Computed values

According to HSE06+D3(BJ), PbH3BrClF (space group Pnma) (at p = 2 GPa) has a volume of 17.1 Å³/atom.
In experiments on PbSnO3 (Fd-3m), the volume is 15.39 Å³/atom (diffraction). At the SevenNet-0 (machine-learned potential) level, PbSnO3 (space group I4/mcm) shows a volume of 14.0 Å³/atom.
According to GGA-PBEsol, CsRbCu2F6 (space group I422) (at 6 GPa) has a volume of 13.2 Å³/atom.
At the PET-OMat-S (machine-learned potential) level, Y4ZnPdAu2Al8 (space group Cm) (+3% strain applied along the [001] axis) shows a volume of 19.7 Å³/atom.
According to r²SCAN, Sc5Ge3 (space group P63/mcm) (-3% (0001) biaxial strain) has a volume of 19.2 Å³/atom.
At the r²SCAN level, Ti2Mn2Ir2GaAl (space group P-4m2) (remark: doubtful) shows a volume of 14.4 Å³/atom.
According to HSE, HgZn3S4 (space group P-43m) (ordered variant in P-42m) has a volume of 21.4 Å³/atom.
According to EAM (force field), Ti2CuAl (space group P21/m) (-2.4% uniaxial strain along [100]) has a volume of 16.0 Å³/atom.
In the lab, PbTe (Fm-3m) shows a volume of 33.90 Å³/atom (diffraction). According to PET-OMat-S (machine-learned potential), rock-salt PbTe has a volume of 35.5 Å³/atom.
In the lab, C18H4F4N4S4 (P-1) at ambient pressure shows a volume of 12.15 Å³/atom (93 K, diffraction). According to HSE06+D3, C18H4F4N4S4 (space group P-1) (at p = 2 GPa) has a volume of 11.2 Å³/atom.
According to GGA-PBEsol, Zn3S2Se (space group P-4m2) has a volume of 20.2 Å³/atom.
According to GGA-PBEsol, RaHg2P2 (space group P-3m1) has a volume of 25.9 Å³/atom.